DFT results

Calculations on Ni₆BSi₂ [P-62m, hexagonal] (-0.8% biaxial strain parallel to (10-10)) with DFT-LDA yield a volume per atom of 9.7 Å³ per atom. Experiment gives unstrained Ni6BSi2 (P-62m) a volume of 10.38 Å³/atom (diffraction).
With DFT (PBE), we obtain for Ta₂Nb₃C₂N₃ [Amm2, orthorhombic] (+2% biaxial strain parallel to (001)) a volume per atom of 11.5 Å³ per atom.
Calculations on CdI2-type HfSe₂ (+0.5% biaxial strain parallel to (0001)) with PBE+D3(BJ) yield a volume per atom of 24.4 Å³ per atom.
Calculations on VO₂(B) [C2/m, monoclinic] (ε_[100] = -2%, uniaxial) with MACE-MPA-0 (machine-learned potential) yield a volume per atom of 11.9 Å³ per atom. Measurements on unstrained VO2 (C2/m) find a volume of 11.42 Å³/atom (diffraction).
With DFT (PBEsol), we obtain for Cs4MgAs2Cl12 [R-3m] a volume per atom of 28.8 Å³ per atom.
Calculations on W5Mo [Cmmm] with PET-OMat-S (machine-learned potential) yield a volume per atom of 16.1 Å³ per atom.
Calculations on NiSi2 [Fm-3m] (+1.5% uniaxial strain along [001]) with r2SCAN meta-GGA yield a volume per atom of 13.0 Å³ per atom. Experimentally, unstrained NiSi2 (Fm-3m) has a volume of 13.17 Å³/atom (diffraction).
With PET-OMAD-S (machine-learned potential), we obtain for Ta₂Nb₃P₅ [R-3m, rhombohedral] a volume per atom of 16.0 Å³ per atom.
Calculations on ZrSi [Cmmm, orthorhombic] (Pmm2 starting configuration) with MACE-MPA-0 (machine-learned potential) yield a volume per atom of 18.2 Å³ per atom. Experiment gives ZrSi (Cmcm) a volume of 17.49 Å³/atom (diffraction).
Calculations on GeScInTe4 [F222] with PET-MAD-S 1.6 (machine-learned potential) yield a volume per atom of 30.3 Å³ per atom.
With MACE-MPA-0 (machine-learned potential), we obtain for SrZrO₃ [Cmcm, orthorhombic] a volume per atom of 14.4 Å³ per atom. Measurements on SrZrO3 (Pnma) find a volume of 13.79 Å³/atom (diffraction).
With PBE+U, we obtain for NaPbMnF₆ [P321, trigonal] a volume per atom of 15.5 Å³ per atom.
Calculations on ScGa4Al3N8 [Pm] (-1% uniaxial strain along [100]) with PET-OMat-S (machine-learned potential) yield a volume per atom of 11.6 Å³ per atom.
Calculations on Fe₂Co₃Ni₃ [P-4m2, tetragonal] (-1% biaxial strain parallel to (001)) with MEAM (force field) yield a volume per atom of 11.2 Å³ per atom.
Calculations on Sn₂STe [P4/mmm, tetragonal] (pressurized to 2 GPa) with DFT (PBEsol) yield a volume per atom of 27.8 Å³ per atom.
With DFT-LDA, we obtain for CdSn2ZnO4 [Imm2] a volume per atom of 16.0 Å³ per atom.